Simulation summary

Calculations on rock-salt tin arsenide (#225) with PBEsol+D3(BJ) (remark: doubtful) yield a mean density of states in a window of roughly ±0.2 eV centred on E_F of 0.333 states/eV per atom.
With DFT (PBE), we obtain for a (110)-oriented surface of orthorhombic ordered Hf0.5Ti0.5Si2 (#22) (4.3 Å slab) (remark: doubtful) a WF of 3.69 eV.
Calculations on the (111) surface of CaF2 (Fm-3m) (9.6 Å film) with WC (remark: doubtful: it includes the strain energy of another functional's geometry) yield a surface energy of 0.44 J m⁻². Measurements on it find a surface energy of 0.45 J/m² (fluorite, single crystal, (111) face, cleavage).
With DFT (PBE), we obtain for a sheet of GeS a valence band maximum below the vacuum level of 4.57 eV.
Calculations on a (110)-oriented surface of CsCl-type RuTi (10.8 Å slab) with DFT (PBE) yield a computed band gap E_g of 0.00 eV. Experimentally, bulk RuTi (B2, Pm-3m) has a band gap of 0 eV (a metal, no gap).
With rev-vdW-DF2, we obtain for a neutral H interstitial in NaLiC2 (C2) (24-atom cell, from the pure elements) (remark: doubtful: it includes the strain energy of another functional's geometry) a formation energy E_f of 2.09 eV.
Calculations on an isolated sheet of rhombohedral ordered TiNCl0.5Br0.5 (#160) (1 monolayer) with PET-OMat-S+D3(BJ) (machine-learned potential) yield a formation energy per atom of -1.58 eV per atom.
With DFT (PBE), we obtain for a (11-20)-oriented surface of CuPt-ordered GaAs0.5Sb0.5 (#160) (8.3 Å slab) a conduction band minimum below the vacuum level of 3.92 eV.
With DFT (PBEsol), we obtain for a (110)-oriented surface of cubic LiIrGa2 (#225) (10.6 Å slab) a mean density of states in a window of roughly ±0.2 eV centred on E_F of 0.403 states/eV per atom.
With PBE0, we obtain for Ca substituting for Y in CsY2CAs (P4mm) (under +1% of biaxial strain in the (001) plane (on the ordered crystal's own axes), 12.5% Ca) a computed max. energy gap near E_F of 1.192 eV and a computed energy gap between occupied and unoccupied states of 0.000 eV.
With DFT (PBE), we obtain for Ge substituting for Sb (site 2 of 2) in Ga3AsSb2 (P3m1) (25% Ge) an a-axis lattice constant of 4.228 Å, a lattice constant c of 10.48 Å, an average distance from the dopant site to its 4 nearest neighbors of 2.537 Å and a volume change per atom of -3.262 %.
With DFT (PBE), we obtain for Ge substituting for Bi in LaBiO3 (R3c) (1 in 6) a total magnetization of the cell of 1 μB and a maximum atom-resolved spin moment of 0.350 μB.
With DFT (PBEsol), we obtain for rutile molybdenum dioxide (#136) (remark: doubtful: it includes the strain energy of another functional's geometry) a formation energy per atom of -1.83 eV per atom. Experimentally, it has a formation enthalpy of -130 kcal/mol (tetragonal, TiO2 type, 298 K).
Calculations on a (10-10)-oriented surface of hexagonal molybdenum mononitride (#194) (9.9 Å slab) with r2SCAN+rVV10 yield a WF of 4.90 eV. Experiment gives MoN (phase not stated) a work function of 5.33 eV (capacitor top electrode material).
With BLYP, we obtain for a (110)-oriented surface of rock-salt scandium mononitride (9.6 Å slab) a conduction band minimum below the vacuum level of 2.62 eV.
Calculations on a neutral S-site vacancy (VS) (site 4 of 4) in trigonal PtSSe (#156) (36-site supercell) with GFN1-xTB (tight binding) yield a mean density of states in a window of roughly ±0.4 eV centred on E_F of 0.358 states/eV per atom.
Calculations on a (11-20)-oriented surface of rhombohedral ordered ZnS0.5Se0.5 (#160) (5.9 Å slab) with HSE06@PBE yield a conduction band minimum below the vacuum level of 3.45 eV.
With DFT (PBEsol), we obtain for orthorhombic ordered InAlAs0.25P0.75Bi (#44) a ρ_calc of 5.706 g cm⁻³, a ⟨d_NN⟩ of 2.551 Å, an a-axis lattice constant of 8.520 Å, a b-axis length of 8.707 Å, a lattice constant c of 12.32 Å and an average distance between As and its 4 nearest neighbours of 2.588 Å.
With r2SCAN meta-GGA, we obtain for a (110)-oriented surface of orthorhombic ordered Ge0.5Si0.5O2 (#20) (5.0 Å slab) a ⟨d_NN⟩ of 1.652 Å, a slab thickness between the outermost nuclei of 2.354 Å and a shortest nearest-neighbor distance of 1.616 Å.
Calculations on a (010)-oriented surface of monoclinic ZrTiN2O (#9) (8.1 Å slab) with DFT (PBEsol) yield a valence band maximum below the vacuum level of 5.88 eV.
With PBE+D2, we obtain for TiZrPTe2 (R3m) a mean density of states in a window of roughly ±0.2 eV centred on E_F of 0.444 states/eV per atom.
Calculations on hexagonal MgCo6Ge6 (#191) with RPBE (remark: doubtful: it includes the strain energy of another functional's geometry) yield a formation energy per atom of -0.16 eV per atom.
Calculations on the (010) surface of Mg3ZnO4 (C2/m) (7.6 Å film) with DFT (PBE) yield a surface energy of 1.94 J m⁻².
With GLLB-SC, we obtain for alpha-tin monoselenide a computed smallest direct gap of 1.266 eV. As measured, it has a smallest direct gap of 1.07 eV (orthorhombic (GeS-type, Pnma), single crystal, 20 K, photoreflectance).